elpasolite ScAgCs2Br6 by PBEsol (remark: without LO-TO splitting) => ω_max(Γ) 229 cm-1
δ′-NbN, external pressure of 5 GPa by r2SCAN (remark: without LO-TO splitting) => ω_max(Γ) 680 cm-1
Cd3MgTe3Se in R3m by PBEsol (remark: without LO-TO splitting) => ω_max(Γ) 266 cm-1
B2 CsH by SevenNet-l3i5+D3(BJ) (machine-learned potential) (remark: without LO-TO splitting) => ω_max(Γ) 423 cm-1
Zn3Pt3Zr2Hf in Amm2 by PBEsol (remark: without LO-TO splitting) => ω_max(Γ) 213 cm-1
Ca2H2BrI in P4mm by LDA (remark: without LO-TO splitting) => ω_max(Γ) 990 cm-1
HfZrCSb in P63mc by PET-OMat-S (machine-learned potential) (remark: without LO-TO splitting) => ω_max(Γ) 544 cm-1
LaScIn2O6 in R-3 by PBEsol (remark: without LO-TO splitting) => ω_max(Γ) 581 cm-1
antiperovskite SnSr3O in Pm-3m, -0.8% [001] uniaxial strain by AM05 (remark: without LO-TO splitting) => ω_max(Γ) 256 cm-1
ordered AlP0.5Sb0.5 in I-42d by PBEsol (remark: without LO-TO splitting) => ω_max(Γ) 418 cm-1
RuNb2 in P4/mmm by GAM (remark: without LO-TO splitting) => ω_max(Γ) 255 cm-1
ZrGeO4 in Cmmm by r2SCAN (remark: without LO-TO splitting) => ω_max(Γ) 806 cm-1 [experiment: ZrGeO4 (I41/a): highest zone-centre phonon 802 cm⁻¹ (powder, Raman spectroscopy)]
hexagonal La2O3 by r2SCAN (remark: without LO-TO splitting) => ω_max(Γ) 442 cm-1 [experiment: highest zone-centre phonon 408 cm⁻¹ (single crystal, Raman spectroscopy)]
tetragonal perovskite HfSrO3, under biaxial strain of +1.5% in the (100) plane by PBEsol (remark: without LO-TO splitting) => ω_max(Γ) 793 cm-1
CuZrTi4 in P4/mmm by PBEsol (remark: without LO-TO splitting) => ω_max(Γ) 264 cm-1
BAl3Sb4 in R3m, external pressure of 1 GPa by r2SCAN (remark: without LO-TO splitting) => ω_max(Γ) 550 cm-1
SbSeCl in C2/m, under biaxial strain of +1% in the (100) plane by PET-MAD-S 1.6+D3(BJ) (machine-learned potential) (remark: without LO-TO splitting) => ω_max(Γ) 224 cm-1
ordered InAs0.5Sb0.5 in Pmn21 by PBEsol (remark: without LO-TO splitting) => ω_max(Γ) 210 cm-1
Ni2Ir2V in C2/m by r2SCAN (remark: without LO-TO splitting) => ω_max(Γ) 233 cm-1
Al4GaAs5 in Imm2 by PET-OMat-S (machine-learned potential) (remark: without LO-TO splitting) => ω_max(Γ) 356 cm-1
FeCd2Ag in P4/mmm by HSE12s (remark: doubtful; without LO-TO splitting) => ω_max(Γ) 166 cm-1
Cd4BeMgSe2Te4 in C2, -1% [010] uniaxial strain by PBEsol (remark: without LO-TO splitting) => ω_max(Γ) 430 cm-1
BiRhHf in F-43m by SevenNet-l3i5+D3(BJ) (machine-learned potential) (remark: without LO-TO splitting) => ω_max(Γ) 176 cm-1
Al5Hf in Cmmm, -1% [001] uniaxial strain by PET-OMat-S (machine-learned potential) (remark: without LO-TO splitting) => ω_max(Γ) 307 cm-1
WNbTiN3 in P-6 by MACE-MPA-0 (machine-learned potential) (remark: without LO-TO splitting) => ω_max(Γ) 527 cm-1
ZrHfSe2Te2 in Cm, under biaxial strain of +1.5% in the (100) plane by rVV10 (remark: without LO-TO splitting) => ω_max(Γ) 207 cm-1
KTlI2 in R3m, +4.5% uniaxial strain along [11-20], other dimensions held by WC (remark: without LO-TO splitting) => ω_max(Γ) 104 cm-1
BaNa2 in P63/mmc by PET-OMAD-S (machine-learned potential) (remark: without LO-TO splitting) => ω_max(Γ) 144 cm-1
GaAlBP3 in Imm2 by PBEsol+D3(BJ)-ATM (remark: without LO-TO splitting) => ω_max(Γ) 654 cm-1
L12 MnZn3 in Pm-3m by MACE-MPA-0 (machine-learned potential) (remark: not the ground state; without LO-TO splitting) => ω_max(Γ) 196 cm-1
MgPdO3 in R-3 by PET-OMat-S (machine-learned potential) (remark: without LO-TO splitting) => ω_max(Γ) 622 cm-1
AlIrMnTa in F-43m, +1.5% [111] uniaxial strain by MACE-MPA-0 (machine-learned potential) (remark: without LO-TO splitting) => ω_max(Γ) 295 cm-1